Calculated properties

rhombohedral Cd$_{3}$MgSeTe$_{3}$ (R3m) / DFT (r2SCAN) / lattice parameter along the a axis: 4.535 angstrom / unit-cell edge length c: 44.48 angstrom
tetragonal AlZnCuPd (P4mm) / DFT (r2SCAN) / lattice parameter along the a axis: 3.007 angstrom / unit-cell edge length c: 5.923 angstrom
tetragonal Co$_{2}$BaB$_{2}$ (I4/mmm) / DFT (r2SCAN) / lattice parameter along the a axis: 3.624 angstrom / unit-cell edge length c: 11.37 angstrom / mass per unit volume: 6.158 g/cm³ / average distance from each atom to its closest neighbor: 2.226 angstrom / shortest interatomic distance: 1.952 angstrom
GaP (P42/mnm), N substituting for P, 1 in 16 / DFT (r2SCAN) / lattice parameter along the a axis: 6.577 angstrom / unit-cell edge length c: 3.814 angstrom / average of the 4 shortest interatomic distances from the doping site: 2.046 angstrom / ΔV/V (per-atom volumes): -3.340 %
triclinic TlSbSe$_{2}$ (P1), As$_\text{Se}$ (site 2 of 4), 1 of 24 replaced / DFT (r2SCAN) / lattice parameter along the a axis: 4.136 angstrom / b-axis lattice constant: 9.207 angstrom / unit-cell edge length c: 12.97 angstrom / average of the 5 shortest interatomic distances from the doping site: 3.042 angstrom / ΔV/V (per-atom volumes): 0.000 %
C54 TiSi$_{2}$ (Fddd), Ag$_\text{Ti}$, 1 of 12 replaced / DFT (r2SCAN) / lattice parameter along the a axis: 4.770 angstrom / b-axis lattice constant: 8.281 angstrom / unit-cell edge length c: 8.569 angstrom / average of the 10 shortest interatomic distances from the doping site: 2.785 angstrom / ΔV/V (per-atom volumes): 1.057 %
orthorhombic Ti$_{2}$SiGe$_{3}$ (C222), Al$_\text{Si}$, 1 of 6 replaced / DFT (r2SCAN) / lattice parameter along the a axis: 4.980 angstrom / b-axis lattice constant: 8.529 angstrom / unit-cell edge length c: 8.728 angstrom / average of the 10 shortest interatomic distances from the doping site: 2.769 angstrom / ΔV/V (per-atom volumes): 0.608 %
orthorhombic Ga$_{6}$Mg$_{2}$Ba (Immm), Sr$_\text{Ba}$, 1 of 4 replaced / DFT (r2SCAN) / lattice parameter along the a axis: 4.312 angstrom / b-axis lattice constant: 7.533 angstrom / unit-cell edge length c: 12.03 angstrom / average of the 12 shortest interatomic distances from the doping site: 3.422 angstrom / ΔV/V (per-atom volumes): -1.411 %
Ni3In (Pm-3m), Cu substituting for In, 1 in 8 / DFT (PBEsol) / lattice parameter along the a axis: 3.661 angstrom / average of the 12 shortest interatomic distances from the doping site: 2.513 angstrom / ΔV/V (per-atom volumes): -1.797 %
PtAgCu6 (P4/mmm), Li substituting for Ag, 1 in 4 / DFT (r2SCAN) / lattice parameter along the a axis: 3.702 angstrom / unit-cell edge length c: 7.341 angstrom / average of the 12 shortest interatomic distances from the doping site: 2.584 angstrom / ΔV/V (per-atom volumes): -1.050 %
orthorhombic MgP$_{2}$ (Cmce) / hybrid DFT (HSE06) / lattice parameter along the a axis: 7.425 angstrom / b-axis lattice constant: 8.327 angstrom / unit-cell edge length c: 10.85 angstrom
triclinic Sn$_{4}$GeSi$_{3}$ (P1) / DFT (r2SCAN) / lattice parameter along the a axis: 4.261 angstrom / b-axis lattice constant: 7.390 angstrom / unit-cell edge length c: 7.408 angstrom
tetragonal Ta$_{2}$ZnN$_{4}$ (I4$_{1}$/amd), Li$_\text{Zn}$, 1 of 4 replaced / DFT (r2SCAN) / lattice parameter along the a axis: 6.173 angstrom / unit-cell edge length c: 8.762 angstrom / average of the 4 shortest interatomic distances from the doping site: 2.112 angstrom / ΔV/V (per-atom volumes): 0.424 %
Hf5Sb3 (Fmmm) / DFT (r2SCAN) / lattice parameter along the a axis: 10.30 angstrom / b-axis lattice constant: 10.30 angstrom / unit-cell edge length c: 13.08 angstrom
monoclinic Ti$_{3}$Ta$_{2}$Zr$_{3}$Si$_{8}$ (Pm) / DFT (r2SCAN) / lattice parameter along the a axis: 5.127 angstrom / b-axis lattice constant: 3.683 angstrom / unit-cell edge length c: 13.44 angstrom
hexagonal Hf$_{5}$Si$_{3}$ (P6$_{3}$/mcm), Zn$_\text{Si}$, 1 of 12 replaced / DFT (r2SCAN) / lattice parameter along the a axis: 7.865 angstrom / unit-cell edge length c: 5.502 angstrom / average of the 11 shortest interatomic distances from the doping site: 2.900 angstrom / ΔV/V (per-atom volumes): 0.444 %
LiH3NI (P21) / HSE06+D3 / lattice parameter along the a axis: 4.498 angstrom / b-axis lattice constant: 5.966 angstrom / unit-cell edge length c: 7.434 angstrom
tetragonal TiS$_{2}$ (I4$_{1}$/amd) / DFT (r2SCAN) / lattice parameter along the a axis: 6.947 angstrom / unit-cell edge length c: 9.782 angstrom
Ru2Ge3 (P-4c2), S substituting for Ge (5-fold site), 1 in 24 / DFT (r2SCAN) / lattice parameter along the a axis: 5.742 angstrom / unit-cell edge length c: 9.257 angstrom / average of the 2 shortest interatomic distances from the doping site: 2.361 angstrom / ΔV/V (per-atom volumes): 0.003 %
FeNiGa2 (P4/mmm), Si substituting for Ga, 1 in 16 / DFT (r2SCAN) / lattice parameter along the a axis: 4.000 angstrom / unit-cell edge length c: 2.910 angstrom / average of the 8 shortest interatomic distances from the doping site: 2.411 angstrom / ΔV/V (per-atom volumes): -0.649 %
orthorhombic Ta$_{2}$TiZrSi$_{8}$ (Amm2) / DFT (r2SCAN) / lattice parameter along the a axis: 7.191 angstrom / b-axis lattice constant: 3.580 angstrom / unit-cell edge length c: 14.11 angstrom
Mg5ZnGa2 (P63/mmc), Ca substituting for Mg (4-fold site), 1 in 30 / DFT (r2SCAN) / lattice parameter along the a axis: 4.627 angstrom / unit-cell edge length c: 17.73 angstrom / average of the 4 shortest interatomic distances from the doping site: 2.989 angstrom / ΔV/V (per-atom volumes): 1.457 %
β-MoMgO$_{4}$ / DFT (r2SCAN) / lattice parameter along the a axis: 10.28 angstrom / b-axis lattice constant: 9.258 angstrom / unit-cell edge length c: 7.041 angstrom / lattice parameter β (conventional cell): 107.3 deg
orthorhombic Co$_{4}$AsSb$_{3}$ (Pmm2), Sn$_\text{As}$, 1 of 4 replaced / DFT (r2SCAN) / lattice parameter along the a axis: 3.789 angstrom / b-axis lattice constant: 5.140 angstrom / unit-cell edge length c: 6.558 angstrom / average of the 6 shortest interatomic distances from the doping site: 2.606 angstrom / ΔV/V (per-atom volumes): 1.123 %
trigonal SnGeSSe$_{3}$ (P3m1), Sb$_\text{Sn}$ (next to 3 S and 3 Se), 16.7% Sb-doped / r2SCAN+D3(BJ) / lattice parameter along the a axis: 3.674 angstrom / unit-cell edge length c: 24.41 angstrom / average of the 6 shortest interatomic distances from the doping site: 2.667 angstrom / ΔV/V (per-atom volumes): 0.222 %
Ag3Cu4 (I4mm), Zn substituting for Cu (site 2 of 4), 25% Zn / DFT (r2SCAN) / lattice parameter along the a axis: 2.849 angstrom / unit-cell edge length c: 24.68 angstrom / average of the 13 shortest interatomic distances from the doping site: 2.731 angstrom / ΔV/V (per-atom volumes): 2.134 %
monoclinic As$_{2}$Se$_{3}$ (C2/m) / r2SCAN+D3(BJ) / lattice parameter along the a axis: 13.63 angstrom / b-axis lattice constant: 3.730 angstrom / unit-cell edge length c: 9.469 angstrom / mass per unit volume: 5.356 g/cm³ / average distance from each atom to its closest neighbor: 2.484 angstrom / lattice parameter β (conventional cell): 94.93 deg [lab value: a = 13.37, b = 3.73, c = 9.31 Å (powder, diffraction, on the paper's own axes); As2Se3 (amorphous, glass): density = 4.69 g/cm³]
tetragonal CuNiTi$_{4}$ (P4/mmm), Mn$_\text{Ni}$, 1 of 4 replaced / DFT (r2SCAN) / lattice parameter along the a axis: 2.958 angstrom / unit-cell edge length c: 10.17 angstrom / average of the 8 shortest interatomic distances from the doping site: 2.572 angstrom / ΔV/V (per-atom volumes): -0.135 %
rhombohedral PbCa$_{2}$I$_{6}$ (R$\bar{3}$m) / r2SCAN+D3(BJ) / lattice parameter along the a axis: 4.512 angstrom / unit-cell edge length c: 63.46 angstrom
Ba2Nb5O9 (P4/mmm), Hf substituting for Nb (4-fold site), 10% Hf / DFT (r2SCAN) / lattice parameter along the a axis: 4.190 angstrom / unit-cell edge length c: 12.27 angstrom / average of the 4 shortest interatomic distances from the doping site: 2.136 angstrom / ΔV/V (per-atom volumes): 0.688 %
hexagonal GaIn$_{2}$Mg$_{6}$ (P$\bar{6}$2m), Cd$_\text{In}$, 1 of 6 replaced / DFT (r2SCAN) / lattice parameter along the a axis: 8.008 angstrom / unit-cell edge length c: 3.502 angstrom / average of the 11 shortest interatomic distances from the doping site: 3.091 angstrom / ΔV/V (per-atom volumes): -0.279 %
ZnNaK$_{2}$F$_{6}$, slab model of the (110) surface, around 9 Å in thickness / DFT (PBEsol) / lattice parameter along the a axis: 5.863 angstrom / b-axis lattice constant: 8.292 angstrom / average distance from each atom to its closest neighbor: 2.127 angstrom / vertical height h between the lowest and highest atoms: 8.227 angstrom